Calculated properties

Crystal & Symmetry & System & experiment & Method & Remark & Result \\
\hline
Au2ZrMg3 & Pmc21 & (110) face, 12.1-Å-thick slab & - & mBEEF & - & work function 4.14 eV \\
Ga6Ti5Hf & Immm & (001) face, 17.9-Å-thick slab & - & DFT (r2SCAN) & - & N(E) within ~0.2 eV of E_F 0.724 states/eV per atom \\
nickel cyanamide & Cmcm & As at the N position, 1 out of 16 & - & DFT (PBEsol) & - & ΔE_sub 2.62 eV \\
MgZnSi2O6 & C2/c & Cd substituting for Zn, 1 in 4 & - & hybrid DFT (HSE06) & - & calculated largest gap near E_F 5.569 eV; calculated occupied-unoccupied gap 5.569 eV \\
Al5Mn2Sc & I4/mmm & neutral Sc vacancy, supercell size: 32 atoms & - & DFT (PBEsol) & - & N(E) within ~0.4 eV of E_F 0.522 states/eV per atom; spin polarisation of the electronic states near the Fermi level -19.64 %; total spin moment per cell 16.85 μB; largest local spin magnetic moment μ_spin 2.200 μB \\
GaZn3AgS5 & P1 & Tl at the Zn position (site 4 of 6), 1 out of 12 & - & DD-PBE0 & - & calculated largest gap near E_F 0.947 eV; calculated occupied-unoccupied gap 0.903 eV; total spin moment per cell 1 μB; largest local spin magnetic moment μ_spin 0.211 μB \\
Mg3CaC6 & Pm & - & - & hybrid DFT (HSE06) & - & volume 13.6 Å3/atom \\
ordered ZnS0.5Se0.25Te0.25 & Pm & As at the S position (site 1 of 2), -2.4% biaxial strain in the (001) plane ({10-10} of the parent hexagonal lattice), 1 in 8 substituted & - & N12 & - & calculated largest gap near E_F 1.191 eV; calculated occupied-unoccupied gap 0.000 eV \\
Ba2CuF6 & Cmce & - & - & PBEsol+U & - & largest local spin magnetic moment μ_spin 0.758 μB \\
PtPdGe & I-4m2 & (100) face, 7.9-Å-thick slab & - & DFT (LDA) & - & work function 5.06 eV \\
Ti2Si3 & P63/mmc & Zr at the Ti position, 1 out of 16 & - & mBEEF & doubtful: it includes the strain energy of another functional's geometry & ΔE_sub -0.23 eV \\
Ti2GaSi3 & Amm2 & (010) surface, 5.3 Å film & - & DFT (r2SCAN) & - & specific surface energy 2.24 J/m2 \\
InAl5Sb5As & Pm & - & - & PET-MAD-S 1.6 (machine-learned potential) & - & volume 29.3 Å3/atom \\
ordered Mg0.5Hg0.25Zn0.25Te & P3m1 & - & - & DFT (r2SCAN) & - & calculated minimum direct energy gap 0.948 eV \\
LaCaO4 & Cm & (010) face, 8.0-Å-thick slab & - & DFT (LDA) & - & N(E) within ~0.2 eV of E_F 1.010 states/eV per atom \\
ZnCuMg4 & I422 & (100) face, 6.5-Å-thick slab & - & r2SCAN+D3(BJ) & doubtful & N(E) within ~0.2 eV of E_F 0.398 states/eV per atom \\
ordered Al0.5Ga1.5TiO5 & Cm & - & - & MACE-MPA-0 (machine-learned potential) & - & Hill shear modulus 66.03 GPa; Young's modulus E in the Hill approximation 173.5 GPa; Γ-point frequency of the computational cell's topmost phonon branch 820.5 1/cm; mixing enthalpy with respect to Cmcm Al2TiO5 and Cmcm Ga2TiO5 3.448 meV/atom; Poisson's ratio from the Hill-averaged bulk and shear moduli 0.314; polycrystalline P-wave velocity 7.327 km s⁻¹ \\
GaNiFeMn & F-43m & - & - & DFT (r2SCAN) & - & N(E) within ~0.2 eV of E_F 0.533 states/eV per atom; mean Fermi velocity ⟨v_F⟩ 2.071 10⁵ m/s; spin polarisation of the electronic states near the Fermi level 69.38 %; largest local spin magnetic moment μ_spin 3.123 μB \\
ZnAu2Y3 & P4/mmm & - & - & MGGAC & - & N(E) within ~0.2 eV of E_F 0.622 states/eV per atom \\
ordered Ga0.25Al0.75As0.75Sb0.25 & P3m1 & (11-20) face, 6.1-Å-thick slab & - & HISS & - & electron affinity χ 4.34 eV \\
BiNiLaBaO6 & Cm & neutral O vacancy (site 3 of 4), supercell size: 30 atoms & - & HISS & - & calculated largest gap near E_F 1.589 eV; calculated occupied-unoccupied gap 1.589 eV; largest local spin magnetic moment μ_spin 1.740 μB \\
Zn6TaTi2 & P6/mmm & - & - & PET-MAD-S 1.6 (machine-learned potential) & - & frequency of the lowest Γ-point optical mode (negative values denote imaginary frequencies) 90.82 1/cm \\
wurtzite indium mononitride & - & Re at the In position, 1 out of 24 & - & DFT (r2SCAN) & - & lattice parameter a 3.547 Å; lattice parameter c 5.742 Å; average bond length at the dopant site (4 nearest neighbors) 1.929 Å; relative change in mean atomic volume 0.345 % \\
scheelite-type yttrium vanadate & - & - & YVO4 (I41/amd): band gap 3.78 eV (optical absorption) & hybrid DFT (HSE06) & - & calculated largest gap near E_F 4.401 eV; calculated occupied-unoccupied gap 4.401 eV \\
zinc-blende InSb & F-43m & Sc substituting for In, 1 in 16 & - & DFT (PBEsol) & - & ΔE_sub -0.43 eV \\
G-phase Al12Mn & - & Ta at the Mn position, 1 out of 4 & - & WC & doubtful: it includes the strain energy of another functional's geometry & ΔE_sub 0.50 eV \\
B2PSb & R3m & - & - & hybrid DFT (HSE06) & - & calculated band gap E_g 0.96 eV \\
BaSbAsO6 & P312 & - & - & MACE-MPA-0 (machine-learned potential) & - & Hill shear modulus 47.10 GPa; Young's modulus E in the Hill approximation 120.8 GPa; C11 221.6 GPa; C12 94.44 GPa; C13 40.84 GPa; C33 109.2 GPa \\
RuWGe2 & Fm-3m & (110) face, 4.3-Å-thick slab & - & r2SCAN+D3(BJ)-ATM & - & work function 4.75 eV \\
ordered Mg0.5Cd0.5S & Cm & - & - & hybrid DFT (HSE06) & - & effective mass of electrons 0.23 mₑ \\
Ge2Si & P-3m1 & C at the Si position (next to 3 Ge and 1 Si), 1 out of 12 & - & hybrid DFT (HSE06) & - & calculated largest gap near E_F 0.527 eV; calculated occupied-unoccupied gap 0.527 eV \\
GaSF & - & I substituting for S in a sheet, 1 in 12 & - & DFT (PBEsol) & doubtful & total spin moment per cell 0.456 μB; largest local spin magnetic moment μ_spin 0.011 μB \\